First-principles data

Be2Sn2P3Sb (C2), on the lattice of Be2Sn2P3As by HSE => calculated smallest valence-to-conduction band gap at the same k-point 0.981 eV
C<sub>5</sub>FeO<sub>5</sub> (C2/c, no. 15) by HSE => calculated smallest valence-to-conduction band gap at the same k-point 4.885 eV
beta-gallium(II) sulfide (P6<sub>3</sub>/mmc, no. 194), +1.5% uniaxial strain along [11-20] by r2SCAN0 => calculated smallest valence-to-conduction band gap at the same k-point 3.599 eV; vs observed: unstrained GaS (P63/mmc): smallest direct gap 2.92 eV (modulated reflectance at room temperature)
Pt<sub>3</sub>S<sub>2</sub>Te<sub>2</sub>Se<sub>2</sub>, 2D sheet, +2% biaxial strain in its plane by optB86b-vdW => calculated smallest valence-to-conduction band gap at the same k-point 0.992 eV